Calculated properties

VBa$_{2}$S$_{2}$Se$_{2}$ in I4/mmm, tetragonal; PET-OMat-S (machine-learned potential); cell volume per atom 26.4 Å^3/atom
In$_{2}$TeSe in P4mm, tetragonal; PBEsol; stiffness matrix element C13 31.43 GPa; stiffness matrix element C33 40.27 GPa; stiffness matrix element C44 9.82 GPa; direction-averaged Drude plasma frequency 5.997 eV; in-plane Drude plasma frequency 6.391 eV; Drude plasma frequency for light polarized along c 5.121 eV
CdS in R3m, rhombohedral, (0001) in-plane biaxial strain of +1.5%; HSE06 (remark: without LO-TO splitting); highest phonon wavenumber at q = 0 (without LO–TO splitting) 290 cm⁻¹; vs observed: CdS (F-43m): highest zone-centre phonon = 246 cm⁻¹ (film, 4.1 nm, 100 K, in situ resonant Raman)
Cd$_{2}$SeTe in I-42d, tetragonal, external pressure of 1 GPa; PBEsol (remark: without LO-TO splitting); highest phonon wavenumber at q = 0 (without LO–TO splitting) 189 cm⁻¹